[r²SCAN+D3(BJ)] AlKTe2 (C2/c) (remark: without LO-TO splitting): highest-frequency Γ mode without LO–TO splitting = 357 cm-1
[EAM (force field)] PtAg3 (Pm-3m), +2% uniaxial strain along [111] (remark: without LO-TO splitting): highest-frequency Γ mode without LO–TO splitting = 195 cm-1
[GGA-PBEsol] BiSn2MgAs (Cmc21): average nearest-neighbor distance around Bi (CN = 6) = 3.124 Å
[GGA-PBEsol] Ti3GaB (Cmcm): polycrystalline shear wave velocity = 3.889 km s⁻¹, elastic Debye temperature θD = 528.9 K
[r²SCAN+D3(BJ)-ATM] chalcopyrite magnesium germanium phosphide, (100) in-plane biaxial strain of +2%, no out-of-plane cell relaxation: E_strained − E_unstrained = 8.438 meV per atom, average in-plane stress (tensile positive) = 2.975 GPa
[BEEF-vdW] InAl3As3Sb (P3m1): lowest Γ-point phonon frequency excluding acoustic modes (imaginary reported as negative) = 41.29 cm-1
[r²SCANh] chalcopyrite silver indium selenide (I-42d): volume per atom = 28.0 A^3/atom [observed: volume = 27.00 Å³/atom (diffraction)]
[rSCAN] hexagonal titanium diboride: calculated energy gap = 0.00 eV [observed: band gap = 0 eV (a metal, no gap)]
[GGA-PBEsol] InSc2YN4 (Cmmm): B0 = 191 GPa
[PET-OMat-S+D3(BJ) (machine-learned potential)] Zn3Se2Te (I-4m2) (remark: without LO-TO splitting): highest-frequency Γ mode without LO–TO splitting = 220 cm-1
[PET-OMat-S (machine-learned potential)] PbSnSTe (P2/m): VRH shear modulus G = 21.10 GPa, polycrystalline Young's modulus (Hill) = 55.10 GPa, highest Gamma-point phonon wavenumber of the calculated cell = 171.9 cm-1, Poisson's ratio (Voigt–Reuss–Hill average) = 0.306, polycrystalline longitudinal sound velocity = 3.346 km s⁻¹, polycrystalline shear wave velocity = 1.770 km s⁻¹
[PBEsol+DMFT] Al3RhRu2 (Cmmm): maximum PM-phase persistent d-shell moment = 0.123 Bohr magnetons, maximum instantaneous local moment of a d shell = 1.378 Bohr magnetons, m*/m_band = 1.157
[SOGGA] LaScO3 (P-6m2): calculated energy gap = 1.44 eV [observed: LaScO3 (Pnma): band gap = 6.0 eV (onset of optical conductivity)]
[PET-OMat-S (machine-learned potential)] SnAu2Sb (R-3m), ε_biax = +1.5% in the (11-20) plane: lowest Γ-point phonon frequency excluding acoustic modes (imaginary reported as negative) = 55.85 cm-1
[GGA-PBEsol] B2 CuSc: C44 = 53.00 GPa, Poisson's ratio (Voigt–Reuss–Hill average) = 0.307, polycrystalline longitudinal sound velocity = 5.348 km s⁻¹, polycrystalline shear wave velocity = 2.822 km s⁻¹, elastic Debye temperature θD = 368.4 K
[BLYP] BaY2O2 (I4/mmm): B0 = 36 GPa
[TM] Pt3Mo (Pm-3m): net magnetization = 0.47 μB/atom
[r²SCAN+D3(BJ)] Mg2Cd3Se2Te3 (R3m): average electron effective mass = 0.15 m0
[GGA-PBEsol] Pd3Si (C2/m): calculated density = 10.25 g/cc, mean nearest-neighbour (NN) spacing = 2.396 Å, unit-cell edge length a = 7.635 Å, unit-cell edge length b = 7.620 Å, c = 5.385 Å, β (conventional cell) = 134.1 ° [observed: Pd3Si (Pnma): density = 10.118 g/cm³ (X-ray)]
[r²SCAN] Ni2Nb (Fd-3m): volume per atom = 12.7 A^3/atom
[TPSS] SnCa2GeSe4 (P2/m), ε_biax = -2.25% in the (001) plane: calculated energy gap = 1.12 eV
[HSE06] Ga2ScN3 (Imm2), in the ScIn2N3 lattice: calculated Eg (direct) = 2.438 eV
[GGA-PBEsol] InCuAgY (F-43m): lowest Γ-point phonon frequency excluding acoustic modes (imaginary reported as negative) = 96.31 cm-1, e-ph coupling constant = 0.381, electron mean free path at 300 K = 8.217 nm
[HSE12+SOC] Bi2OS2 (P4/nmm), [001]–[100] shear strain: +2.25%: calculated Eg (direct) = 0.704 eV [observed: Bi2OS2 (P4/nmm): optical gap = 0.99 eV (from a Tauc plot that assumes a direct transition, at an unstated temperature, by diffuse reflectance, on a powder)]